First-principles data

Within DFT-HSE06, ordered In0.5Ga0.5Se [P-1, no. 2] (remark: doubtful: it includes the strain energy of another functional's geometry) is found to have a formation energy of -0.56 eV per atom. Within DFT-PBEsol, O4TaY [Pmn21, no. 31] is found to have a formation energy of -3.14 eV per atom. In experiments on O4TaY (M' monoclinic, P2/c), the formation enthalpy is -2067 kJ/mol (powder, 298 K, oxide melt solution calorimetry with literature oxide enthalpies). Within r2SCAN+rVV10, SSeW3 [Cmcm, no. 63] is found to have a formation energy of 0.04 eV per atom. AgAl6Ga4Li6Pd [P-62m, no. 189] was studied in BEEF-vdW, where its formation energy equals -0.28 eV per atom. Within DFT-r2SCAN, ZrMn2B2 [I4/mmm] is found to have a formation energy of -0.52 eV per atom. Within DFT-PBEsol, Sn3Ti12Zn [Im-3m, no. 229] is found to have a formation energy of -0.27 eV per atom. Within DFT-PBEsol, Au3Pd3V2 [Fmmm, no. 69] is found to have a formation energy of -0.09 eV per atom. Within DFT-PBEsol, BiCuSr [R3m, no. 160] is found to have a formation energy of -0.47 eV per atom. Within r2SCAN+rVV10, Cu2PdY4Zn [R-3m, no. 166] (remark: doubtful: it includes the strain energy of another functional's geometry) is found to have a formation energy of -0.44 eV per atom. As2InK2Li [Cmce, no. 64] was studied in PET-MAD-S 1.6 (machine-learned potential), where its formation energy equals -0.73 eV per atom. Within DFT-PBEsol, Ge4MoNbSi8W4 [Amm2, no. 38] is found to have a formation energy of -0.35 eV per atom. Within BEEF-vdW, CuHfPt2 [Pmmn, no. 59] (remark: doubtful: it includes the strain energy of another functional's geometry) is found to have a formation energy of -0.84 eV per atom. In2S5Sb2Te [Cm, no. 8] was studied in r2SCAN+D3(BJ)-ATM, where its formation energy equals -0.46 eV per atom. Ag2Br4Pb [C2/m, no. 12] was studied in vdW-DF2 (remark: doubtful: it includes the strain energy of another functional's geometry), where its formation energy equals -0.80 eV per atom. Ge2Ru2Sc [I4/mmm, no. 139] was studied in DFT (LDA) (remark: doubtful: it includes the strain energy of another functional's geometry), where its formation energy equals -0.47 eV per atom. Within MS-PBEl, CdNb2O6 [C2/m, no. 12] is found to have a formation energy of -2.32 eV per atom. Within N12, B4Nb8SSeSn2 [Imm2, no. 44] (remark: doubtful: it includes the strain energy of another functional's geometry) is found to have a formation energy of -0.78 eV per atom. Al2AuCaPt [P4/nmm, no. 129] was studied in DFT-r2SCAN, where its formation energy equals -0.90 eV per atom. AlZrTaO6 [P42nm] was studied in DFT (LDA) (remark: doubtful: it includes the strain energy of another functional's geometry), where its formation energy equals -3.52 eV per atom. scheelite-type CaMoO4 [I41/a, no. 88] was studied in MS2 (remark: doubtful: it includes the strain energy of another functional's geometry), where its formation energy equals -2.55 eV per atom. Experimentally, it has a formation enthalpy of -1541.4 kJ/mol (single crystal, 298 K). Within r2SCAN+SOC, TaV5W4 [P4/mmm, no. 123] (remark: doubtful: it includes the strain energy of another functional's geometry) is found to have a formation energy of -0.05 eV per atom. Hf2TiNi2 [Immm] was studied in DFT-HSE06 (remark: doubtful: it includes the strain energy of another functional's geometry), where its formation energy equals -0.29 eV per atom. Within BLYP, IrO12RuSr8 [R-3, no. 148] (remark: doubtful: it includes the strain energy of another functional's geometry) is found to have a formation energy of -2.44 eV per atom. Within r2SCAN-L, BiS2Sb3Se2Te2 [Pm, no. 6] (remark: doubtful: it includes the strain energy of another functional's geometry) is found to have a formation energy of -0.23 eV per atom. ordered Sn0.5Ge0.5N [Ima2, no. 46] was studied in DFT-HSE06 (remark: doubtful: it includes the strain energy of another functional's geometry), where its formation energy equals 0.09 eV per atom. Within DFT-r2SCAN, Al4Pd3Pt9 [Amm2, no. 38] (remark: doubtful: it includes the strain energy of another functional's geometry) is found to have a formation energy of -0.72 eV per atom. Within r2SCAN+SOC, Hf2Se [P63/mmc] (remark: doubtful: it includes the strain energy of another functional's geometry) is found to have a formation energy of -0.93 eV per atom. Within PET-OMat-S (machine-learned potential), Ba4Pb2Bi5 [P2/m] is found to have a formation energy of -0.63 eV per atom. Within DFT-r2SCAN, Ti2NbRh3 [P4/mmm] is found to have a formation energy of -0.70 eV per atom. Within DFT-r2SCAN, Ag5AuSn2 [Amm2] is found to have a formation energy of 0.06 eV per atom. Within DFT-r2SCAN, AlGa5Ti4Zn2 [Cm, no. 8] is found to have a formation energy of -0.47 eV per atom. Within BEEF-vdW, Al3Cu7Pd2 [Imm2, no. 44] (remark: doubtful: it includes the strain energy of another functional's geometry) is found to have a formation energy of -0.29 eV per atom.